DFT results

Within r2SCAN+U+rVV10, CoOF (space group Cm) is found to have a mean atomic volume of 11 Å³/atom.
Within r²SCAN, PdMnCs2F6 (space group Fm-3m) is found to have a mean atomic volume of 17 Å³/atom.
Within r²SCAN, SnHgCu2Te4 (space group I-4) is found to have a mean atomic volume of 30 Å³/atom.
Cs2SiN2 (space group Ibam) was studied in r²SCAN, where its mean atomic volume equals 23 Å³/atom.
In the lab, LaF3 (P-3c1) shows a volume of 13.69 Å³/atom (diffraction). Within PBE, LaF3 (space group Fm-3m) is found to have a mean atomic volume of 13 Å³/atom.
ThLaTe6 (space group Amm2) was studied in vdW-DF3-opt2, where its mean atomic volume equals 32 Å³/atom.
Within r²SCAN, AuNa5O3 (space group Cccm) is found to have a mean atomic volume of 14 Å³/atom.
Within r2SCANh, ZnCdS2 (space group I-42d) is found to have a mean atomic volume of 22 Å³/atom.
MnK2O2 (space group C2221) was studied in r²SCAN, where its mean atomic volume equals 18 Å³/atom.
Ti2H3 (space group Pn-3m) was studied in PBE, where its mean atomic volume equals 8 Å³/atom.
Within r²SCAN, Ni3US4 (space group Pm-3n) is found to have a mean atomic volume of 16 Å³/atom.
Within r²SCAN, Rb2SrO4He (space group I-42d) is found to have a mean atomic volume of 17 Å³/atom.
Within r²SCAN, ScVO4B (space group Pnma) is found to have a mean atomic volume of 10 Å³/atom.
MgFe2F6 (space group P-1) was studied in r2SCAN+U, where its mean atomic volume equals 12 Å³/atom.
Within PBE, MnZn2 (space group Fd-3m) is found to have a mean atomic volume of 14 Å³/atom.
As measured, CoSr2O3Cl (P4/nmm) has a volume of 15.57 Å³/atom (diffraction). Within r2SCAN+U, CoSr2O3Cl (space group I4mm) is found to have a mean atomic volume of 17 Å³/atom.
AuPtGd (space group Imm2) was studied in r²SCAN, where its mean atomic volume equals 21 Å³/atom.
Within PBEsol, Ga3Zn3Rb2As6 (space group R32) is found to have a mean atomic volume of 24 Å³/atom.
KRhC2N2 (space group Cmcm) was studied in r²SCAN, where its mean atomic volume equals 17 Å³/atom.
Within r2SCAN+rVV10, AuCuI4 (space group P42/mcm) is found to have a mean atomic volume of 38 Å³/atom.
Within r²SCAN, Mg2ScO5B (space group P2/m) is found to have a mean atomic volume of 10 Å³/atom.
Be11CP6 (space group R3) was studied in r²SCAN, where its mean atomic volume equals 12 Å³/atom.
Experiment gives MnSrLi3N3 (R-3) a volume of 11.82 Å³/atom (diffraction). Within PBE, MnSrLi3N3 (space group R-3) is found to have a mean atomic volume of 12 Å³/atom.
Within r2SCAN+D4, (S3F3)(AsF6) (space group Cm) is found to have a mean atomic volume of 16 Å³/atom.
Ca3CTe (space group Pm-3m) was studied in r2SCAN+rVV10, where its mean atomic volume equals 25 Å³/atom.
FeRh3 (space group I4/mmm) was studied in r²SCAN, where its mean atomic volume equals 13 Å³/atom.
Within r2SCAN0, YLuCl6 (space group Amm2) is found to have a mean atomic volume of 25 Å³/atom.
CsSe (space group Immm) was studied in r²SCAN, where its mean atomic volume equals 49 Å³/atom.
MnPt6In (space group Fm-3m) was studied in r²SCAN, where its mean atomic volume equals 16 Å³/atom.
Within r²SCAN, AlYbLaO4 (space group I4mm) is found to have a mean atomic volume of 12 Å³/atom.
Mn5LiO6 (space group P-1) was studied in r2SCAN+U, where its mean atomic volume equals 10 Å³/atom.
Within PBE, AlZn3Ni4 (space group Im-3m) is found to have a mean atomic volume of 12 Å³/atom.